{"compound": "NbVS2Se2", "space_group": "P3m1", "system": "at 1.5 GPa", "method": "optB86b-vdW", "magnetic moment [μB per atom]": 0.15}
{"compound": "Rb₂Ti₃CrO₉", "space_group": "C2/m, No. 12", "method": "PBE+U", "magnetic moment [μB per atom]": 0.00}
{"compound": "Sr₂ScBiO₆", "space_group": "C2/c, No. 15", "system": "with the lattice vectors of Sr₂ScTaO₆", "method": "vdW-DF-cx", "calculated smallest direct gap [eV]": 2.195}
{"compound": "Ti₄HfCN₄", "space_group": "R3m, No. 160", "method": "GFN1-xTB (tight binding)", "volume [Å³ per atom]": 9.5}
{"compound": "Sc₂InN₃", "space_group": "P-3m1, No. 164", "method": "r2SCAN meta-GGA", "bulk modulus [GPa]": 205}
{"compound": "Mg₂GaVP₄", "space_group": "I-4, No. 82", "system": "+1% (100) biaxial strain", "method": "HSE06 hybrid DFT", "calculated band gap [eV]": 0.72}
{"compound": "TiPtSi", "space_group": "Pnma, No. 62", "system": "+0.8% (001) biaxial strain", "method": "PET-OMAD-S (machine-learned potential)", "energy relative to the unstrained cell [meV/atom]": 1.813, "mean in-plane stress, positive in tension [GPa]": 2.447}
{"compound": "ordered In₀.₅Al₀.₅N", "space_group": "P3m1, No. 156", "method": "PET-OMat-S (machine-learned potential)", "formation energy [eV per atom]": -0.59}
{"compound": "Ge5Si7", "space_group": "P3m1", "method": "GGA-PBE", "formation energy [eV per atom]": 0.04}
{"compound": "tetragonal perovskite SrZrO₃", "measured": "SrZrO3 (Pnma): volume 13.79 Å³/atom (diffraction)", "method": "rigid-ion Morse (force field)", "volume [Å³ per atom]": 14.1}
{"compound": "K₂Fe₂Sn₂O₇", "space_group": "P-1, No. 2", "method": "PBE+U", "formation energy [eV per atom]": -1.77}
{"compound": "willemite-II Si₃N₄", "space_group": "I-43d, No. 220", "measured": "Si3N4 (Fd-3m): band gap 5.05 eV", "method": "HSE06@PBE", "calculated smallest direct gap [eV]": 5.738}
{"compound": "CSi9", "space_group": "I-4", "method": "GGA-PBEsol", "hole mass (harmonic mean over directions) [m_e]": 0.351, "shear modulus (Hill average) [GPa]": 72.19, "Young's modulus (Hill average) [GPa]": 177.5, "elastic constant C11 [GPa]": 190.3, "elastic constant C12 [GPa]": 60.34}
{"compound": "Ta₂Ti₂CN", "space_group": "Pm, No. 6", "system": "with the lattice vectors of Hf₂Ti₂CN", "method": "GGA-PBE", "density of states within about 0.2 eV of the Fermi level [states/eV per atom]": 0.512}
{"compound": "NbHf7Si8", "space_group": "Pmmm", "method": "PET-OMAD-S (machine-learned potential)", "remark": "without LO-TO splitting", "highest zone-center phonon [cm⁻¹]": 348}
{"compound": "beta-NaS", "space_group": "P6₃/mmc, No. 194", "system": "+1.5% (11-20) biaxial strain", "method": "GGA-PBEsol", "remark": "doubtful", "mean electronic relative permittivity": 4.260, "long-wavelength refractive index (mean over directions)": 2.064}